Simulation summary

SrMg2As2(11-20) surface [P-3m1, no. 164], 8.8 Å thick film by HISS -> ionization energy 4.8 eV
anti-CdCl2-type cesium oxide(11-20) surface, 10.3 Å thick film by PBE0@PBE -> ionization energy 3.7 eV
Na3GaI4(100) surface [I4/mmm, no. 139], 6.4 Å thick film by WC -> ionization energy 5.0 eV
KTlCl4(101) surface [I41/a, no. 88], 12.6 Å thick film by LDA -> ionization energy 7.3 eV
germanium selenide [R-3m, no. 166], atomically thin sheet, layer count 3 by rVV10 (remark: doubtful) -> ionization energy 4.3 eV; vs lab value: GeSe (orthorhombic (GeS-type, Pnma)): ionisation energy 5.47 eV (photoemission)
sodium peroxide(010) surface [Immm, no. 71], 19.4 Å thick film by r2SCAN+rVV10 -> ionization energy 4.0 eV
NaBeP(11-20) surface [P63/mmc, no. 194], 3.7 Å thick film by GGA-PBEsol -> ionization energy 4.2 eV
Pb4SnSSe4(100) surface [I4/m, no. 87], 14.3 Å thick film by LDA -> ionization energy 4.5 eV
scheelite gadolinium niobate(101) surface, 9.4 Å thick film by HISS -> ionization energy 6.9 eV
copper germanium sulfide(010) surface [Cmc21, no. 36], 9.6 Å thick film by GGA-PBEsol -> ionization energy 5.0 eV
YCuO3(010) surface [Pbcm, no. 57], 6.1 Å thick film by HSE -> ionization energy 6.4 eV
Ca5Pb3 [P63/mcm], (10-11) surface, 10.4 Å film by r²SCAN -> ionization energy 2.9 eV
KGeVCl6(11-20) surface [P312, no. 149], 13.0 Å thick film by HSE -> ionization energy 7.0 eV
ordered AlP0.25As0.75(11-20) surface [P3m1, no. 156], 7.9 Å thick film by LDA -> ionization energy 5.7 eV
MgAg2SiTe4(100) surface [I-42m, no. 121], 6.3 Å thick film by GGA-PBEsol (remark: doubtful: the cells may differ in a second way, such as a distortion that only some of them made, so their differences needn't come from the stated change) -> ionization energy 5.4 eV
Ca2PF(010) surface [Pmmn, no. 59], 4.2 Å thick film by GGA-PBEsol -> ionization energy 2.5 eV
dicalcium manganate(010) surface [Pbam, no. 55], 9.2 Å thick film by HSE -> ionization energy 5.5 eV
CuInS2 [Pnma], (110) surface, 9.2 Å film by r²SCAN -> ionization energy 5.7 eV; vs lab value: CuInS2 (I-42d): ionisation energy 5.05 eV
CaOBr [C2/m, no. 12], atomically thin sheet, layer count 2 by rVV10 -> ionization energy 7.5 eV
barium hexafluorosilicate(110) surface [Fm-3m, no. 225], 9.0 Å thick film by r2SCAN-L -> ionization energy 7.1 eV
Ga3PAs2, (010)-oriented film, t_film ≈ 10 Å, surface ∥ parent {10-10}_hex, Sb replacing the outermost As by PBEsol+D3(BJ) -> ionization energy 3.9 eV
InAl4Sb5 [I-4m2], (100) surface, 6.6 Å film by r²SCAN -> ionization energy 5.0 eV
Hf2N2O(010) surface [P21/m, no. 11], 6.8 Å thick film by r2SCAN+rVV10 -> ionization energy 4.5 eV
ordered Ga0.4Al0.6Sb(100) surface [I-4m2, no. 119], 8.7 Å thick film by r²SCAN -> ionization energy 5.0 eV
Pb3SeTe2 [C2/c], (010) surface, 6.7 Å film by HISS -> ionization energy 4.7 eV
BaMnP2S8(10-10) surface [P-3, no. 147], 10.0 Å thick film by GGA-PBEsol -> ionization energy 5.6 eV
LaTlI, atomically thin sheet by PBEsol+D3 -> ionization energy 4.0 eV
Rb2HgO2 [I4/mmm], (110) surface, 5.8 Å film by LDA -> ionization energy 4.1 eV
ordered Hg0.2Zn0.8Te(100) surface [I-4m2, no. 119], 4.4 Å thick film by GGA-PBEsol -> ionization energy 5.1 eV
Rb2CaSn2Se4(010) surface [C2/m, no. 12], 6.2 Å thick film by HSE (remark: doubtful: the cell's symmetry or starting geometry may have kept it from a lower structure) -> ionization energy 4.9 eV
KBaSb(11-20) surface [P63/mmc, no. 194], 6.0 Å thick film by MS2 -> ionization energy 2.5 eV
InGa3N2As2 [Cm], (010) surface, 9.0 Å film by r²SCAN -> ionization energy 4.7 eV